DFT results

Formula, Space group, System, Functional, Remark, Result, experiment
tetragonal WIr2Ga, P4/mmm, -, WC, -, "near-Fermi-level density of states (DOS, window half-width ≈ 0.4 eV) 0.386 states/eV per atom", -
tetragonal Y6Ru4ZnCd, P4/mmm, 2 + 2 superlattice, r2SCAN meta-GGA, "doubtful: differences from other cells or methods may come from unequal k-meshes, smearings or other settings", "near-Fermi-level density of states (DOS, window half-width ≈ 0.4 eV) 0.601 states/eV per atom", -
orthorhombic TiNiPt2Ga2, Amm2, -, HSE12, -, "near-Fermi-level density of states (DOS, window half-width ≈ 0.4 eV) 0.444 states/eV per atom", -
rocksalt mercury(II) telluride, Fm-3m, -, MS2, -, "near-Fermi-level density of states (DOS, window half-width ≈ 0.4 eV) 0.534 states/eV per atom", -
trigonal BaCaHg2Ge2, P-3m1, 1 + 1 superlattice, DFT (PBEsol), -, "near-Fermi-level density of states (DOS, window half-width ≈ 0.4 eV) 0.241 states/eV per atom", -
tetragonal TaNb3Co2Ni2, I4mm, 1 + 1 superlattice, DFT-LDA, -, "near-Fermi-level density of states (DOS, window half-width ≈ 0.4 eV) 0.905 states/eV per atom", -
L12 TiPt3, Pm-3m, -, MS-B86bl, "doubtful: the average over energy may be far from the value at the Fermi level itself, and can even change the other way", "near-Fermi-level density of states (DOS, window half-width ≈ 0.4 eV) 0.626 states/eV per atom", -
cubic perovskite CaNbO3, Pm-3m, -, HSE06 hybrid DFT, -, "near-Fermi-level density of states (DOS, window half-width ≈ 0.4 eV) 0.207 states/eV per atom", -
orthorhombic MnCu, Pmma, 2 + 2 superlattice, OFR2, -, "near-Fermi-level density of states (DOS, window half-width ≈ 0.4 eV) 0.948 states/eV per atom", -
monoclinic NaLiTi2S4, P2/m, 1 + 1 superlattice, mBEEF, -, "near-Fermi-level density of states (DOS, window half-width ≈ 0.4 eV) 0.543 states/eV per atom", -
cubic lanthanum iron oxide, Pm-3m, -, DFT (PBEsol), -, "near-Fermi-level density of states (DOS, window half-width ≈ 0.4 eV) 0.522 states/eV per atom; spin polarization near the Fermi level -65.65 %; maximum site-projected spin moment 2.423 μ_B", "LaFeO3 (orthorhombic perovskite, Pnma): ordered moment = 3.9 μB (for Fe)"
trigonal MgZnPd6Cu4, P-3m1, 1 + 1 superlattice, HSE06 hybrid DFT, -, "near-Fermi-level density of states (DOS, window half-width ≈ 0.4 eV) 0.151 states/eV per atom", -
orthorhombic Y2NiRh, Pmma, 1 + 1 superlattice, HSE06 hybrid DFT, -, "near-Fermi-level density of states (DOS, window half-width ≈ 0.4 eV) 0.420 states/eV per atom", -
tetragonal In2BPBi2, I-4m2, -, vdW-DF-cx, -, "near-Fermi-level density of states (DOS, window half-width ≈ 0.4 eV) 0.234 states/eV per atom", -
monoclinic ZrTiGe4, P2/c, 2 + 2 superlattice, DFT (PBEsol), -, "near-Fermi-level density of states (DOS, window half-width ≈ 0.4 eV) 0.361 states/eV per atom", -
tetragonal Ba2ScBiN6, P4/mmm, 2 + 2 superlattice, HSE06 hybrid DFT, -, "near-Fermi-level density of states (DOS, window half-width ≈ 0.4 eV) 0.786 states/eV per atom", -
TmPtSb, F-43m, -, PBEsol+SOC, -, "near-Fermi-level density of states (DOS, window half-width ≈ 0.4 eV) 2.375 states/eV per atom; maximum site-projected spin moment 1.346 μ_B; maximum magnitude of the site-projected orbital moment 2.552 μ_B", -
tetragonal Hf2RuRh, P4/mmm, 3 + 3 superlattice, DFT (PBEsol), "doubtful: the cells may differ in a second way, such as a distortion that only some of them made, so their differences needn't come from the stated change", "near-Fermi-level density of states (DOS, window half-width ≈ 0.4 eV) 0.613 states/eV per atom", -
beta-Ti3Au, Pm-3n, -, r2SCAN meta-GGA, -, "near-Fermi-level density of states (DOS, window half-width ≈ 0.4 eV) 0.994 states/eV per atom", -
tetragonal Hf2Zr2C, P4/mmm, 1 + 1 superlattice, SCAN, -, "near-Fermi-level density of states (DOS, window half-width ≈ 0.4 eV) 1.031 states/eV per atom", -
hexagonal TlInSb4, P6/mmm, 2 + 2 superlattice, r2SCAN meta-GGA, -, "near-Fermi-level density of states (DOS, window half-width ≈ 0.4 eV) 0.502 states/eV per atom", -
orthorhombic LaPdGa2Ge, Imm2, -, r2SCAN meta-GGA, -, "near-Fermi-level density of states (DOS, window half-width ≈ 0.4 eV) 0.251 states/eV per atom", -
TaNbPd2, Pccm, 2 + 2 superlattice, r2SCAN meta-GGA, -, "near-Fermi-level density of states (DOS, window half-width ≈ 0.4 eV) 0.680 states/eV per atom", -
monoclinic Ba3Ca3S5, C2/m, 2 + 2 superlattice, SCAN+rVV10, -, "near-Fermi-level density of states (DOS, window half-width ≈ 0.4 eV) 0.332 states/eV per atom", -
orthorhombic Ba4Hg3Ga, Pmm2, -, HSE06 hybrid DFT, -, "near-Fermi-level density of states (DOS, window half-width ≈ 0.4 eV) 0.773 states/eV per atom", -
tetragonal Au4Ni, I4/mmm, -, DFT (PBEsol), "doubtful: the average over energy may be far from the value at the Fermi level itself, and can even change the other way", "near-Fermi-level density of states (DOS, window half-width ≈ 0.4 eV) 0.725 states/eV per atom", -
monoclinic Ta6AlGa, C2/m, 2 + 2 superlattice, DFT (PBEsol), -, "near-Fermi-level density of states (DOS, window half-width ≈ 0.4 eV) 0.589 states/eV per atom", -
MoFeIr2, P4/mmm, -, DFT (PBEsol), -, "near-Fermi-level density of states (DOS, window half-width ≈ 0.4 eV) 0.835 states/eV per atom", -
Y2FeAg, P4/mmm, -, MVS, -, "near-Fermi-level density of states (DOS, window half-width ≈ 0.4 eV) 0.993 states/eV per atom; spin polarization near the Fermi level -36.14 %; maximum site-projected spin moment 2.502 μ_B", -
tetragonal Ru2Co2Cu2AlGa, P4mm, 2 + 2 superlattice, r2SCAN meta-GGA, -, "near-Fermi-level density of states (DOS, window half-width ≈ 0.4 eV) 0.794 states/eV per atom; spin polarization near the Fermi level -57.66 %; maximum site-projected spin moment 1.453 μ_B", -
CuPtAl3, P2/c, 2 + 2 superlattice, HSE06 hybrid DFT, "doubtful: the k-mesh, or the interpolation on it, may be too coarse", "near-Fermi-level density of states (DOS, window half-width ≈ 0.4 eV) 0.140 states/eV per atom", -
rhombohedral NbSeS, R-3m, 4 + 4 superlattice, r2SCAN+D3(BJ), -, "near-Fermi-level density of states (DOS, window half-width ≈ 0.4 eV) 0.523 states/eV per atom", -